Calculated properties

We ran DFT (PBEsol) on monoclinic ScNb₂O₆ (P2₁, #4) and found that its V/N is 11.8 Å³/atom. We ran PBE0 on monoclinic PbH₄ (C2/c, #15) (at 2 GPa) and found that its theoretical direct band gap is 5.521 eV. We ran r2SCAN meta-GGA on LaYMn2Al6 (Fm-3m) and found that its V/N is 19.0 Å³/atom. When monoclinic ordered Mo₀.₅W₀.₅Al₃ (C2/m, #12) is calculated with revTPSS, the magnetization M is 0.01 μB/atom. We ran HSE06 hybrid DFT on hexagonal Sc₂AsTe (P6₃/mmc, #194) and found that its V/N is 22.6 Å³/atom. We ran SevenNet-l3i5 (machine-learned potential) on orthorhombic WMoRuNi (Pmm2, #25) and found that its lowest ω_opt(Γ) (< 0 if imaginary) is 21.37 cm^-1. We ran PET-OMat-S (machine-learned potential) on tetragonal Sr₂ErPt₄Al₃ (P4̄m2, #115) and found that its C44 is 24.81 GPa, its νH is 0.370, its polycrystalline longitudinal sound velocity is 3.509 km s⁻¹, its vt (polycrystal) is 1.594 km s⁻¹ and its elastic-constant Debye temperature TD is 192.0 K. When beta-cristobalite silicon(IV) oxide (I4̄2d, #122) is calculated with DD-RSH-CAM, the theoretical direct band gap is 11.23 eV. Measurements on SiO2 (P42/mnm) find an optical gap of 8.75 eV (single crystal, 290 K, optical absorption threshold). When rhombohedral Pb₂Zn₃Se₃Te₂ (R3m, #160) (at 1 GPa) is calculated with r2SCAN+D3(BJ), the theoretical direct band gap is 1.296 eV. We ran HSE06 hybrid DFT on tetragonal ordered Ga₀.₂Al₀.₈As₀.₄Sb₀.₆ (I4̄m2, #119) (-1.5% biaxial strain in the (001) plane, other dimensions held) and found that its theoretical direct band gap is 1.653 eV, its elastic strain energy is 5.734 meV per atom and its mean in-plane stress (negative in compression) is -2.258 GPa. When monoclinic C₇H₁₂Cl₆N₆O₆ (C2, #5) (at 2 GPa) is calculated with vdW-DF-cx, the V/N is 10.4 Å³/atom. Measurements on C7H12Cl6N6O6 (C2) at ambient pressure find a volume of 12.30 Å³/atom (295 K, diffraction). We ran WC on rhombohedral ZrNb₃Ru (R3m, #160) and found that its near-Fermi-level density of states (DOS, window half-width ≈ 0.2 eV) is 0.910 states/eV per atom. We ran r2SCAN+D3(BJ) on monoclinic C₆H₄S₄ (P2₁/c, #14) (at 4.5 GPa) and found that its theoretical band gap is 0.98 eV. When orthorhombic NbAu₅ (Cmmm, #65) (-1% biaxial strain in the (001) plane) is calculated with r2SCAN meta-GGA, the V/N is 17.6 Å³/atom. We ran HSE06 hybrid DFT on triclinic ordered BeSn₀.₅Ge₀.₅P₀.₅As₁.₅ (P1, #1) (at 1.5 GPa) and found that its a is 5.406 Å, its unit-cell parameter b is 5.408 Å, its lattice constant c is 6.639 Å, its ρ is 4.860 g/cm^3, its mean nearest-neighbour (NN) spacing is 2.255 Å and its smallest first-neighbour distance of germanium is 2.348 Å. We ran OFR2 on tetragonal ordered Hf₀.₂₅Zr₀.₂₅Ti₀.₅PdCuGa (I4̄2m, #121) (at 5 GPa) and found that its near-Fermi-level density of states (DOS, window half-width ≈ 0.4 eV) is 0.419 states/eV per atom. When hexagonal Ti₂AlO (P6₃/mmc, #194) is calculated with DFT (PBEsol), the E_f is -1.56 eV/atom. We ran r2SCAN meta-GGA on Ca4Mn3Zn (Pmm2) and found that its V/N is 27.7 Å³/atom. We ran DFT (PBEsol) on trigonal Sc₆C (P3̄1m, #162) and found that its bulk modulus K is 60 GPa. When monoclinic BaAl₄O₇ (C2/c, #15) (+1.2% uniaxial strain along [001]) is calculated with r2SCAN meta-GGA (remark: doubtful), the hole eff. mass (directional harmonic avg.) is 1.893 m₀. When orthorhombic LaOsAl₄ (Pmma, #51) (+1.2% biaxial strain in the (010) plane) is calculated with r2SCAN meta-GGA, the a is 7.908 Å, the unit-cell parameter b is 4.161 Å, the lattice constant c is 7.184 Å, the ρ is 6.140 g/cm^3, the mean nearest-neighbour (NN) spacing is 2.635 Å and the smallest first-neighbour distance of osmium is 2.404 Å. When orthorhombic Mg₃MnO₄ (Pmmm, #47) (+0.8% biaxial strain in the (010) plane) is calculated with r2SCAN meta-GGA, the V/N is 9.8 Å³/atom. When tetragonal Fe₃Pt₁₂Al (P4/mmm, #123) is calculated with optB88-vdW (remark: not the ground state), the magnetization M is 0.78 μB/atom. When orthorhombic CsAuS (Cmcm, #63) is calculated with DFT (PBEsol), the E_f is -0.77 eV/atom.